Computed values

According to HSE06@PBE, tetragonal ordered Mg0.5Zn0.5O [P-4m2] (-0.8% biaxial strain in the (110) plane) has a calculated E_gap of 3.60 eV. Experimentally, Mg0.5Zn0.5O (alloy, P63mc) has a band gap of 4.5 eV (film).
At the DFT-LDA level, trigonal TiPt4Te6Se4 [P3m1] (+2.4% biaxial strain in the (0001) plane) shows a calculated E_gap of 0.00 eV.
According to AM05, orthorhombic yttrium chromite [Pnma] (spins alternating (001) planes) has a calculated E_gap of 1.04 eV.
At the GGA-PBEsol level, trigonal YSc2In3N6 [P3m1] (+1% biaxial strain in the (0001) plane) shows a calculated E_gap of 1.29 eV.